Computed values

According to r²SCAN+rVV10, CsTi$_{21}$AlSn$_{6}$Bi$_{4}$ [Amm2, no. 38] has a B$_{0}$ of 52 GPa. At the r2SCAN level, Mg$_{3}$Cr$_{2}$F$_{12}$ [P2$_{1}$/c, no. 14] shows a B$_{0}$ of 78 GPa. At the r²SCAN+rVV10 level, LiIn2Ga2As3Se2 [I-4m2] shows a B$_{0}$ of 52 GPa. At the r2SCAN level, Zr$_{15}$WO$_{9}$N$_{16}$ [R3, no. 146] shows a B$_{0}$ of 196 GPa. According to r2SCAN, TlBaF$_{5}$ [R$\bar{3}$, no. 148] has a B$_{0}$ of 66 GPa. According to r2SCAN, CaHfTeO6 [Pna21] has a B$_{0}$ of 132 GPa. At the r²SCAN+rVV10 level, ThPS [P4/nmm, no. 129] shows a B$_{0}$ of 108 GPa. At the r2SCAN level, Li3Ta6W2Ir8Al5Sn3 [R3m] shows a B$_{0}$ of 200 GPa. According to r²SCAN+rVV10, Ba$_{3}$GaSe$_{5}$ [P$\bar{1}$, no. 2] has a B$_{0}$ of 34 GPa. At the r2SCAN level, Ta$_{8}$SbS [P4mm, no. 99] shows a B$_{0}$ of 142 GPa. At the r²SCAN+rVV10 level, CsCd$_{4}$As$_{3}$ [P4/mmm, no. 123] shows a B$_{0}$ of 33 GPa. According to r²SCAN+rVV10, ordered GaSb$_{0.25}$As$_{0.25}$P$_{0.5}$ [Pmn2$_{1}$, no. 31] has a B$_{0}$ of 75 GPa. At the r2SCAN level, Sr$_{3}$SiN$_{3}$ [R$\bar{3}$, no. 148] shows a B$_{0}$ of 74 GPa. At the r2SCAN level, Ru8Al3Ge4Si3 [P4/nmm] shows a B$_{0}$ of 211 GPa. At the r²SCAN+rVV10 level, Li$_{4}$Al$_{3}$Sb$_{2}$Te$_{2}$I$_{3}$ [I$\bar{4}$m2, no. 119] shows a B$_{0}$ of 29 GPa. At the r2SCAN level, Sc3Al [P63/mmc] shows a B$_{0}$ of 69 GPa. At the PBEsol level, Cs$_{5}$Nb$_{14}$O$_{20}$ [I4/mmm, no. 139] shows a B$_{0}$ of 90 GPa. According to r2SCAN, FeB (iron monoboride) [Pccn, no. 56] has a B$_{0}$ of 226 GPa. When FeB (Pnma) is measured, the bulk modulus is 248 GPa (powder, X-ray diffraction in a diamond anvil cell to 24 GPa). At the r2SCAN level, Sr$_{3}$PbAl$_{2}$Sb$_{2}$O$_{12}$ [Pn$\bar{3}$m, no. 224] shows a B$_{0}$ of 178 GPa. According to r2SCAN, MgSc$_{5}$Nb$_{6}$O$_{24}$ [P$\bar{1}$, no. 2] has a B$_{0}$ of 171 GPa. According to r2SCAN, Li2ZrO3 [C2/m] has a B$_{0}$ of 98 GPa. At the r²SCAN+rVV10 level, AgGaCl$_{4}$ (silver tetrachlorogallate) [P$\bar{4}$2c, no. 112] shows a B$_{0}$ of 12 GPa. At the PBEsol level, ThCoGaH2 [P63/mmc] shows a B$_{0}$ of 129 GPa. At the r2SCAN level, ScNi$_{4}$As$_{2}$ [P4$_{2}$/mnm, no. 136] shows a B$_{0}$ of 169 GPa. According to r²SCAN+rVV10, Y$_{3}$AlC$_{3}$ [P6$_{3}$/m, no. 176] has a B$_{0}$ of 116 GPa. At the r2SCAN level, Li$_{2}$YPt$_{3}$ [P6/mmm, no. 191] shows a B$_{0}$ of 124 GPa. At the r²SCAN+rVV10 level, BaLu$_{2}$Hf$_{4}$S$_{12}$ [Cmcm, no. 63] shows a B$_{0}$ of 40 GPa. According to r2SCAN, Ta$_{2}$OsHg [P4/nmm, no. 129] has a B$_{0}$ of 177 GPa. At the r2SCAN level, Sr$_{6}$CaAl$_{4}$O$_{12}$Te [P4/mmm, no. 123] shows a B$_{0}$ of 116 GPa. At the r2SCAN level, Sc5O4N2 [P-3m1] shows a B$_{0}$ of 177 GPa. According to r2SCAN, SrCa$_{2}$SbI$_{3}$ [P4/mmm, no. 123] has a B$_{0}$ of 28 GPa. At the r2SCAN level, La$_{2}$Al$_{2}$B$_{9}$ [I4/mmm, no. 139] shows a B$_{0}$ of 141 GPa.